DFT results

zirconium(IV) nitride (space group Fd$\bar{3}$m) | r²SCAN (remark: without LO-TO splitting) | highest-frequency Γ mode without LO–TO splitting 785 cm-1
Ca(NH3)(H5BN)2 (space group P21/c) | r²SCAN+rVV10 (remark: without LO-TO splitting) | highest-frequency Γ mode without LO–TO splitting 3544 cm-1
Hf3Al2 (space group P42/mnm) | r²SCAN (remark: without LO-TO splitting) | highest-frequency Γ mode without LO–TO splitting 406 cm-1
SnSi2O6 (space group C2/c) | r²SCAN (remark: without LO-TO splitting) | highest-frequency Γ mode without LO–TO splitting 1121 cm-1
Ca$_{3}$BiO$_{3}$Cl$_{3}$ (space group Pnma) | r²SCAN (remark: without LO-TO splitting) | highest-frequency Γ mode without LO–TO splitting 614 cm-1
magnetoplumbite-type lead hexaaluminate | r²SCAN (remark: has imaginary modes; without LO-TO splitting) | highest-frequency Γ mode without LO–TO splitting 882 cm-1
SrNi$_{2}$V$_{2}$O$_{8}$ (space group R$\bar{3}$) | r²SCAN+U (remark: without LO-TO splitting) | highest-frequency Γ mode without LO–TO splitting 957 cm-1
LaScRuO$_{6}$ (space group P312) | r²SCAN (remark: has imaginary modes; without LO-TO splitting) | highest-frequency Γ mode without LO–TO splitting 711 cm-1
Sr$_{2}$P$_{2}$Se$_{6}$ (space group R$\bar{3}$) | r²SCAN+rVV10 (remark: has imaginary modes; without LO-TO splitting) | highest-frequency Γ mode without LO–TO splitting 497 cm-1
thallium molybdate (space group C2) | r²SCAN (remark: without LO-TO splitting) | highest-frequency Γ mode without LO–TO splitting 897 cm-1
Na2NiO2 (space group Cmc21) | r²SCAN+U (remark: without LO-TO splitting) | highest-frequency Γ mode without LO–TO splitting 619 cm-1
Cs$_{2}$NaCoF$_{6}$ (space group C2/m) | r²SCAN+U (remark: without LO-TO splitting) | highest-frequency Γ mode without LO–TO splitting 511 cm-1
beta-tellurium dioxide | r²SCAN+rVV10 (remark: without LO-TO splitting) | highest-frequency Γ mode without LO–TO splitting 716 cm-1 [lab value: TeO2 (P43212): highest zone-centre phonon 786 cm⁻¹ (single crystal, 85 K, Raman scattering)]
rutile NiF2 (space group P42/mnm) | PBEsol+U (remark: without LO-TO splitting) | highest-frequency Γ mode without LO–TO splitting 525 cm-1
TiTaO4 (space group I41md) | r²SCAN+U (remark: without LO-TO splitting) | highest-frequency Γ mode without LO–TO splitting 848 cm-1
YAgP$_{2}$Se$_{6}$ (space group P$\bar{3}$1c) | r²SCAN+rVV10 (remark: without LO-TO splitting) | highest-frequency Γ mode without LO–TO splitting 470 cm-1
InSbTe$_{3}$ (space group R3m) | r²SCAN+rVV10 (remark: without LO-TO splitting) | highest-frequency Γ mode without LO–TO splitting 169 cm-1
Hf$_{5}$ZnSb$_{3}$ (space group P6$_{3}$/mcm) | r²SCAN (remark: without LO-TO splitting) | highest-frequency Γ mode without LO–TO splitting 214 cm-1
(H$_{3}$O)$_{2}$ZrF$_{6}$ (space group C2/c) | r²SCAN+rVV10 (remark: without LO-TO splitting) | highest-frequency Γ mode without LO–TO splitting 3111 cm-1
YAgSnTe$_{3}$ (space group P2$_{1}$/m) | r²SCAN+rVV10 (remark: has imaginary modes; without LO-TO splitting) | highest-frequency Γ mode without LO–TO splitting 171 cm-1
YPSe$_{2}$S$_{2}$ (space group P$\bar{1}$) | r²SCAN+rVV10 (remark: without LO-TO splitting) | highest-frequency Γ mode without LO–TO splitting 594 cm-1
RbVSe$_{2}$ (space group Fddd) | r²SCAN+rVV10 (remark: without LO-TO splitting) | highest-frequency Γ mode without LO–TO splitting 340 cm-1
zinc selenite (space group Pnma) | r²SCAN (remark: without LO-TO splitting) | highest-frequency Γ mode without LO–TO splitting 785 cm-1
Ba$_{2}$Gd(CO$_{3}$)$_{2}$F$_{3}$ (space group Pbcn) | r²SCAN (remark: without LO-TO splitting) | highest-frequency Γ mode without LO–TO splitting 1585 cm-1
BaAl2Se2S2 (space group Cccm) | r²SCAN+rVV10 (remark: without LO-TO splitting) | highest-frequency Γ mode without LO–TO splitting 485 cm-1
NaNd2IrO6 (space group P21/c) | r²SCAN (remark: without LO-TO splitting) | highest-frequency Γ mode without LO–TO splitting 685 cm-1
SrHf(PO$_{4}$)$_{2}$ (space group P$\bar{3}$) | r²SCAN (remark: has imaginary modes; without LO-TO splitting) | highest-frequency Γ mode without LO–TO splitting 1214 cm-1
Sr$_{2}$WMoO$_{6}$ (space group P2$_{1}$/c) | r²SCAN+U (remark: without LO-TO splitting) | highest-frequency Γ mode without LO–TO splitting 813 cm-1
CaSn(H$_{2}$PO$_{2}$)$_{6}$ (space group R$\bar{3}$) | r²SCAN+rVV10 (remark: without LO-TO splitting) | highest-frequency Γ mode without LO–TO splitting 2491 cm-1
manganese bismuth telluride (space group R$\bar{3}$m) | r²SCAN+rVV10 (remark: without LO-TO splitting) | highest-frequency Γ mode without LO–TO splitting 157 cm-1
CsSm$_{2}$Ag$_{3}$Te$_{5}$ (space group Cmcm) | r²SCAN+rVV10 (remark: without LO-TO splitting) | highest-frequency Γ mode without LO–TO splitting 153 cm-1
L10 MnIr (space group P4/mmm) | r²SCAN (remark: without LO-TO splitting) | highest-frequency Γ mode without LO–TO splitting 240 cm-1